At the MS2 level, hcp Ru (space group P63/mmc) shows a bulk modulus of 351 GPa. Measurements on it find a bulk modulus of 320.8 GPa (hcp).
At the PBE+U level, monoclinic CuMnO2 shows a bulk modulus of 103 GPa. As measured, it has a bulk modulus of 116 GPa (monoclinic distorted delafossite, powder, synchrotron XRD in diamond anvil cell).
According to RPBE, EuMnO3 (space group Pnma) has a bulk modulus of 147 GPa. Experiment gives EuMnO3 (Pnma) a bulk modulus of 185 GPa (orthorhombic, 298 K, Birch-Murnaghan fit, K0' free, high-pressure synchrotron XRD).
According to SCAN, niobium tin carbide MAX phase (space group No. 194) has a bulk modulus of 173 GPa. As measured, Nb2SnC (P63/mmc) has a bulk modulus of 180 GPa (MAX phase).
At the B3LYP level, rock-salt TiC (space group Fm-3m) shows a bulk modulus of 259 GPa. When it is measured, the bulk modulus is 242 GPa (rock-salt).
At the LDA, under hydrostatic pressure level, ilmenite-type magnesium titanium trioxide shows a bulk modulus of 185 GPa. Measurements on it find a bulk modulus of 161 GPa (single crystal, high-pressure single-crystal X-ray diffraction).
According to hybrid DFT (HSE06), half-Heusler ErPdSb has a bulk modulus of 99 GPa.
According to PBE, Reuss's bound, as under hydrostatic pressure, Cd2SiO4 (cadmium orthosilicate) (space group No. 70) has a bulk modulus of 101 GPa. When it is measured, the bulk modulus is 119.5 GPa (by diffraction, on a single crystal).